First-principles data

formula, space group, system, theory, result, experiment
Pb₂ZrTiO₆, "I4mm, No. 107", -, GGA-PBEsol, unit-cell edge length a 5.669 Å; lattice parameter c 8.297 Å; density 8.090 g cm⁻³; mean nearest-neighbour distance 2.051 Å, -
anatase-type ZrO₂, "I4₁/amd, No. 141", using the SnO₂ cell parameters, GW (G₀W₀@PBE), calculated minimum vertical band gap 5.812 eV, "unstrained ZrO2 (monoclinic, P21/c): smallest direct gap 5.3 eV (electron energy loss spectroscopy)"